Task: estimate the GGA-PBE result for MgCd5S3Te3 in Pm (+2.4% biaxial strain in the (001) plane).
Answer: volume per atom 31 Å^3/atom

Task: estimate the PBE+D3(BJ) result for rhombohedral vanadium diselenide in #166.
Answer: average DOS within approximately ±0.2 eV of the Fermi level 0.641 states/eV per atom, mean Fermi speed 3.346 10⁵ m/s, spin polarization around the Fermi energy -2.74 %, maximum local spin moment 0.456 μ_B, Drude plasma energy ħω_p averaged over directions 3.332 eV and Drude ħω_p (ab-plane component) 3.975 eV

Q: What does GGA-PBEsol give for rock-salt YbSe in Fm-3m (+3% biaxial strain in the (001) plane)?
A: The low-frequency dielectric constant is 13.

Task: estimate the HSE06@PBE result for orthorhombic Y3GaN4 in #65.
Answer: calculated VBM–CBM gap 1.8 eV

Task: estimate the PET-MAD-S 1.6 (machine-learned potential) result for monoclinic B8N7P in #6.
Answer: lowest optical phonon frequency at Γ (imaginary shown as negative) 274.5 cm⁻¹

Task: estimate the PBEsol+D3(BJ) result for cubic KSb2 in #227 (remark: doubtful).
Answer: average DOS within approximately ±0.2 eV of the Fermi level 0.843 states/eV per atom

Q: What does GGA-PBEsol give for MgCd2 in C2/m?
A: The shortest Cd nearest-neighbour distance is 3.012 Å and the largest Cd–ligand distance in the first coordination shell is 3.118 Å.

Q: What does MACE-MPA-0 (machine-learned potential) give for trigonal CoIr2Si6 in #164?
A: The E_f is -0.5 eV per atom.

Task: estimate the PBE+D3(BJ) result for V2SSe2 in P-3m1 (at 4 GPa).
Answer: average DOS within approximately ±0.2 eV of the Fermi level 0.698 states/eV per atom and maximum local spin moment 0.000 μ_B

Q: What does GGA-PBEsol give for monoclinic Mg3Zn5O8 in #6 (+1% [001] uniaxial strain)?
A: The effective mass of electrons is 0.24 m₀.

Q: What does LDA (VWN) give for α-germanium selenide in #62 (+1.5% [001] uniaxial strain, lateral dimensions fixed)?
A: The calculated minimum direct band gap is 0.825 eV.
Experiment gives unstrained GeSe (Pnma) a smallest direct gap of 1.15 eV (single crystal, room-temperature absorption).

Q: What does r²SCAN give for ThCr2Si2-type BaRu2As2?
A: The average DOS within approximately ±0.2 eV of the Fermi level is 0.346 states/eV per atom.

Q: What does GGA-PBEsol give for tetragonal ZrNbO4 in #123 (+2.4% [001] uniaxial strain, lateral dimensions fixed)?
A: The average DOS within approximately ±0.2 eV of the Fermi level is 0.769 states/eV per atom.

Q: What does RPBE give for GeSi2O6 in C2 (-1.6% biaxial strain in the (001) plane)?
A: The calculated VBM–CBM gap is 5.0 eV.

Q: What does GGA-PBE give for tetragonal MoO2Se in #123 (under 10 GPa)?
A: The volume per atom is 17 Å^3/atom.

Q: What does MS2 give for tetragonal MgAg2SiTe4 in #82?
A: The calculated VBM–CBM gap is 1.2 eV.